Computed values

Ag$_5$Sn$_2$ (No. 2) by r2SCAN meta-GGA => formation energy per atom 0.1 eV/atom
Pd$_5$NiGe$_4$ (No. 6), uniaxial strain ε = -1.5% along [100] by HSE06 hybrid DFT => calculated E$_{gap}$ 0.0 eV
Y$_2$Al$_3$Si$_2$ (No. 12) by DFT (PBEsol) => atomic volume 19 Å3/atom; vs experiment: volume = 19.11 Å³/atom (293 K, diffraction)
Sr$_4$Sn$_3$Si (No. 25), constrained to the Sr$_4$Ga$_3$Si lattice by DFT-LDA => density of electronic states g(E) within roughly 0.2 eV on either side of the Fermi level 0.454 states/eV per atom
Hf$_6$AlGaN (No. 216) by HSE06 hybrid DFT => density of electronic states g(E) within roughly 0.2 eV on either side of the Fermi level 0.616 states/eV per atom
TiCo$_4$Al$_3$ (No. 123) by r²SCAN+rVV10 => density of electronic states g(E) within roughly 0.2 eV on either side of the Fermi level 0.595 states/eV per atom
Cd$_2$Pb (No. 225) by DFT-LDA => formation energy per atom 0.2 eV/atom
IrCo$_2$NiGa$_4$ (No. 166) by GAM => density of electronic states g(E) within roughly 0.2 eV on either side of the Fermi level 0.369 states/eV per atom, spin polarisation of the electronic states near the Fermi level -9.14 %, maximum local spin moment 0.792 μB
1T-niobium ditelluride, uniaxial strain ε = -1.6% along [11$\bar{2}$0] by r²SCAN+D3(BJ) => density of electronic states g(E) within roughly 0.2 eV on either side of the Fermi level 0.615 states/eV per atom, average electron speed at the Fermi level 4.679 10⁵ m/s, energy difference ΔE with respect to the unstrained lattice 2.037 meV per atom, uniaxial stress (+ tensile, − compressive) -1.555 GPa
ScAl4N5 (Immm), -3.6% biaxial strain in the (001) plane by r2SCAN meta-GGA => reflectivity R(λ = 589 nm) 18.01 %, real refractive index (589 nm) 2.475, extinction coefficient k at 589 nm 0.022, real refractive index (193 nm) 2.627, extinction coefficient k at 193 nm 0.634; vs experiment: Al0.8Sc0.2N (wurtzite, P63mc): refractive index = 2.124 (film, at 1550 nm, in the basal plane, prism coupling)
In2SnS (I-42d), +1.5% biaxial strain in the (001) plane by DFT (PBEsol) => calculated E$_{gap}$ 0.0 eV
Ag$_3$Cu$_5$ (No. 10), +1.5% biaxial strain parallel to (001) by HSE06 hybrid DFT => calculated E$_{gap}$ 0.0 eV
β′-AgZn (No. 221) by DFT (PBEsol) => density of electronic states g(E) within roughly 0.2 eV on either side of the Fermi level 0.242 states/eV per atom, average electron speed at the Fermi level 14.67 10⁵ m/s
Ag$_3$AuSb$_4$Te$_4$ (No. 2), P$\bar{1}$ atomic arrangement with 33% mixed pairs by DFT (PBEsol) => atomic volume 26 Å3/atom
SnGe$_3$O$_8$ (No. 12) by HSE06@PBE => calculated smallest direct gap 3.141 eV
Ag$_3$AsO$_3$ (No. 161), +0.75% biaxial strain parallel to (0001) by r2SCAN meta-GGA => a 8.130 angstrom, c-axis lattice parameter 10.48 angstrom, ρ 7.417 g cm⁻³, average nearest-neighbor distance 1.979 angstrom, shortest Ag–neighbor distance in the first coordination shell 2.270 angstrom, distance from silver to the furthest atom in its first coordination sphere 2.545 angstrom
MgSc$_2$SiO$_6$ (No. 148) by SevenNet-0 (machine-learned potential) => incompressibility 164 GPa
C$_4$H$_3$ClN$_2$ (No. 14) by ωB97X => calculated smallest direct gap 9.747 eV
Zn$_2$Ga$_3$AlO$_8$ (No. 166), strained +5.4% in shear between [1$\bar{1}$00] and [0001] by r2SCAN meta-GGA => conduction-band effective mass 0.28 m₀
C$_6$H$_{11}$NO$_2$ (No. 2), uniaxial strain ε = +0.5% along [010] by r²SCAN+D3(BJ) => a 5.049 angstrom, unit-cell parameter b 6.370 angstrom, c-axis lattice parameter 10.79 angstrom, ρ 1.414 g cm⁻³, average nearest-neighbor distance 1.106 angstrom, shortest O–neighbor distance in the first coordination shell 1.256 angstrom; vs experiment: C6H11NO2 (P-1): a = 5.123, b = 6.374, c = 10.931 Å (293 K, X-ray diffraction, on the paper's own axes)
LiAgScAlS$_4$ (No. 82), constrained to the LiAgAlGaS$_4$ lattice by r2SCAN meta-GGA => single-crystal elastic constant C33 66.63 GPa, single-crystal elastic constant C44 17.73 GPa, polycrystalline Poisson's ratio ν (Hill average) 0.409, polycrystalline longitudinal elastic wave velocity v$_l$ 5.096 km s⁻¹, speed of sound (shear waves, polycrystal) 1.998 km s⁻¹, Debye temperature from elastic wave velocities 245.7 K
InAt (No. 225) by r2SCAN meta-GGA => hole effective mass m$_h$* harmonically averaged over directions 0.209 m₀, G$_{VRH}$ 6.27 GPa, Young's modulus E in the Hill approximation 16.57 GPa, single-crystal elastic constant C11 38.62 GPa, single-crystal elastic constant C12 3.76 GPa
Ga$_3$Al$_2$N$_4$P (No. 160), at 9 gigapascals by DFT (PBEsol) => density of electronic states g(E) within roughly 0.2 eV on either side of the Fermi level 0.107 states/eV per atom
BaAu$_5$Zn (No. 119) by r2SCAN meta-GGA => formation energy per atom -0.4 eV/atom
trilithium phosphate (Li$_3$PO$_4$) (No. 215) by DFT (PBEsol) => formation energy per atom -2.4 eV/atom; vs experiment: Li3PO4 (phase not stated): formation enthalpy = -2095.8 kJ/mol, or -2.7152 eV/atom (298.15 K)
Mg3RuPd2Pb3 (P-62m) by HSE06 hybrid DFT => calculated E$_{gap}$ 0.0 eV
zirconium germanate (ZrGeO$_4$) (No. 119) by OFR2 => atomic volume 12 Å3/atom; vs experiment: ZrGeO4 (I41/a): volume = 10.41 Å³/atom (diffraction)
Mn$_4$P$_3$ (No. 12), at 6 gigapascals by r2SCAN meta-GGA => magnetic moment 1.4 μB per atom
yttrium oxybromide (YOBr) (No. 166) by DFT-LDA => hole effective mass m$_h$* harmonically averaged over directions 2.168 m₀
CaInI$_3$ (No. 160) by DD-r²SCANH => calculated smallest direct gap 5.193 eV
tin (Sn) (No. 166) by r2SCAN meta-GGA => atomic volume 27 Å3/atom; vs experiment: Sn (I41/amd): volume = 27.05 Å³/atom (diffraction)
V$_3$Al (No. 123) by HSEsol => density of electronic states g(E) within roughly 0.2 eV on either side of the Fermi level 0.463 states/eV per atom, average electron speed at the Fermi level 3.283 10⁵ m/s, structural energy difference relative to the P63/mmc form -80.63 meV per atom